Simulation summary

[r²SCAN] Sn₂SbSe₄ (space group Fdd2): lattice parameter a = 13.95 Å, cell length b = 13.97 Å, cell parameter along the c axis = 8.221 Å, theoretical density = 5.595 g/cm³, mean distance to the closest neighbouring atom = 2.776 Å, mean interatomic distance between selenium and its 4 nearest neighbouring atoms = 2.899 Å
[HSE] B-V₂O₅ (space group C2/c), selenium on the vanadium site, 1/8 substitution: lattice parameter a = 11.78 Å, cell length b = 4.678 Å, cell parameter along the c axis = 5.506 Å, average nearest-neighbor distance at the 3-coordinate dopant site = 1.670 Å, volume change per atom = 3.309 %
[GGA-PBEsol] NaSmTe₂ (space group R-3m): lattice parameter a = 4.494 Å, cell parameter along the c axis = 21.93 Å, theoretical density = 5.566 g/cm³, mean distance to the closest neighbouring atom = 3.148 Å, closest atom–atom distance = 3.121 Å
[r²SCAN] C15 TiCo₂ (space group Fd-3m): lattice parameter a = 6.578 Å; vs measured: a = 6.692 Å (MgCu2 type (C15))
[r²SCAN] L12 TaIr₃: lattice parameter a = 3.905 Å; vs measured: a = 3.886 Å (diffraction)
[r²SCAN] Ta₆CoSn₂ (space group P31m): lattice parameter a = 7.355 Å, cell parameter along the c axis = 3.450 Å
[GGA-PBEsol] Mg₅Y (space group R32): lattice parameter a = 5.564 Å, cell parameter along the c axis = 16.42 Å, theoretical density = 2.381 g/cm³, mean distance to the closest neighbouring atom = 3.205 Å, closest atom–atom distance = 3.197 Å
[r²SCAN] LaPd₂Ge (space group Pnma), cadmium on the palladium site, 1/16 substitution: lattice parameter a = 7.863 Å, cell length b = 6.995 Å, cell parameter along the c axis = 5.860 Å, average nearest-neighbor distance at the 4-coordinate dopant site = 2.763 Å, volume change per atom = 1.329 %
[GGA-PBEsol] Ca2PdIn8 (space group P4/mmm): lattice parameter a = 4.667 Å, cell parameter along the c axis = 12.01 Å
[rev-vdW-DF2] GeBi2Sb2Te7 (space group P-3m1), As substituting for Te (next to 3 Sb), 1 in 21: lattice parameter a = 4.316 Å, cell parameter along the c axis = 23.68 Å, average nearest-neighbor distance at the 3-coordinate dopant site = 2.790 Å, volume change per atom = -1.507 %
[r²SCAN] Ba₂Ag₃GaSn₄ (space group P-4m2): lattice parameter a = 4.771 Å, cell parameter along the c axis = 11.76 Å
[GGA-PBEsol] MnN (space group I4/mmm), lithium on the manganese site, 1/16 substitution: lattice parameter a = 2.888 Å, cell parameter along the c axis = 4.028 Å, average nearest-neighbor distance at the 6-coordinate dopant site = 2.089 Å, volume change per atom = -1.300 %
[r²SCAN] delafossite CuGaO2 (space group R-3m): lattice parameter a = 2.966 Å, cell parameter along the c axis = 17.15 Å, theoretical density = 6.302 g/cm³, mean distance to the closest neighbouring atom = 1.884 Å, closest atom–atom distance = 1.850 Å; vs measured: a = 3.028, c = 17.112 Å (diffraction), density 6.034 g/cm³ (X-ray)
[r²SCAN] Ti4MoCo3 (space group P4/mmm), Zr substituting for Ti (next to 4 Co, 4 Mo and 6 Ti), 1 in 16: lattice parameter a = 3.048 Å, cell parameter along the c axis = 11.87 Å, average nearest-neighbor distance at the 14-coordinate dopant site = 2.864 Å, volume change per atom = 1.348 %
[r²SCAN] La₃Au₃Sb₄ (space group I-43d), mercury on the gold site, 1/12 substitution: lattice parameter a = 10.23 Å, average nearest-neighbor distance at the 8-coordinate dopant site = 3.066 Å, volume change per atom = 0.613 %
[r²SCAN] MgPtSi (space group Pnma), Al substituting for Si, 1 in 16: lattice parameter a = 6.534 Å, cell length b = 4.093 Å, cell parameter along the c axis = 7.205 Å, average nearest-neighbor distance at the 4-coordinate dopant site = 2.517 Å, volume change per atom = 0.333 %
[r²SCAN] NbPt₂ (space group Immm), antimony on the niobium site, 1/9 substitution: lattice parameter a = 2.815 Å, cell length b = 3.986 Å, cell parameter along the c axis = 8.537 Å, average nearest-neighbor distance at the 12-coordinate dopant site = 2.863 Å, volume change per atom = 0.934 %
[r²SCAN] HfCoNiIn (space group F-43m), palladium on the nickel site, 1/8 substitution: lattice parameter a = 6.281 Å, average nearest-neighbor distance at the 8-coordinate dopant site = 2.763 Å, volume change per atom = 1.119 %
[r²SCAN] Sc₃ZrO (space group Cm): lattice parameter a = 10.32 Å, cell length b = 6.469 Å, cell parameter along the c axis = 5.747 Å
[r²SCAN+D3(BJ)] HfZr₂SSe₅ (space group P3m1): lattice parameter a = 3.757 Å, cell parameter along the c axis = 18.36 Å
[r²SCAN] Ti2InS (space group R3m), O substituting for S, 1 in 7: lattice parameter a = 3.322 Å, cell parameter along the c axis = 21.63 Å, average nearest-neighbor distance at the 6-coordinate dopant site = 2.139 Å, volume change per atom = -2.627 %
[r²SCAN+D3(BJ)] TaW2S5Se (space group Cm), P substituting for S (site 3 of 3), 20% P: lattice parameter a = 5.649 Å, cell length b = 9.819 Å, cell parameter along the c axis = 6.285 Å, average nearest-neighbor distance at the 3-coordinate dopant site = 2.419 Å, volume change per atom = -1.321 %
[r²SCAN] HfZrN2 (space group P-6m2): lattice parameter a = 3.160 Å, cell parameter along the c axis = 5.454 Å, theoretical density = 10.48 g/cm³, mean distance to the closest neighbouring atom = 2.269 Å, closest atom–atom distance = 2.261 Å
[r²SCAN] Ca₄SnP (space group P4/mmm): lattice parameter a = 5.073 Å, cell parameter along the c axis = 7.193 Å